| Compound | Symmetry | Method | Atomic volume [Å³/atom] | lab value |
|---|---|---|---|---|
| CoPd₂Zn₃ | #123 | GGA-PBEsol | 13 | - |
| KBi2 | C2/m | r2SCAN+rVV10 | 38 | - |
| TeS₇ | #4 | r2SCAN+rVV10 | 28 | - |
| LaMg₂TaO₆ | #4 | r²SCAN | 12 | - |
| Zr₂As₂Te | #164 | r2SCAN+rVV10 | 23 | - |
| rock-salt CsH | Fm-3m | r2SCAN+rVV10 | 31 | volume 32.40 Å³/atom (diffraction) |
| MgMn₂Rh₂P₄ | #11 | r²SCAN | 15 | - |
| Ti₂S | #58 | r²SCAN | 15 | volume 14.72 Å³/atom (diffraction) |